Computed values

HSE06 hybrid DFT gives AlScN₂ (No. 141) a theoretical lowest direct band-gap energy E_dir of 2.199 eV. HSE06 hybrid DFT gives SrClI (No. 129) a theoretical lowest direct band-gap energy E_dir of 4.968 eV. optB86b-vdW gives GaBiTeO₆ (No. 149) a theoretical lowest direct band-gap energy E_dir of 2.281 eV. When GaBiTeO6 (P312) is measured, the band gap is 3.49 eV (298 K, UV-vis diffuse reflectance). mBJ+SOC predicts that Al2PSb (P3m1) (+1% biaxial strain in the (0001) plane) has a theoretical lowest direct band-gap energy E_dir of 0.664 eV. RS-DDH gives SnCu₂Cl₆ (No. 146) (biaxial ε∥ = +3%, (0001) plane) a theoretical lowest direct band-gap energy E_dir of 2.548 eV. r2SCAN meta-GGA predicts that Li₆KPO₆ (No. 166) has a theoretical lowest direct band-gap energy E_dir of 4.795 eV. SCAN0 gives AgZn2InSe4 (I-42m) (-4.5% biaxial strain in the (001) plane) a theoretical lowest direct band-gap energy E_dir of 2.309 eV, an energy relative to the unstrained structure of 21.42 meV per atom and a mean in-plane normal stress in the tension-positive convention of -3.127 GPa. HSE06 hybrid DFT predicts that BiLi₂Rb₄Sb (No. 38) (under uniaxial strain of -1.5% in the [001] direction) has a theoretical lowest direct band-gap energy E_dir of 1.210 eV, an energy relative to the unstrained structure of 0.461 meV per atom and a uniaxial stress (tension positive) of -0.242 GPa.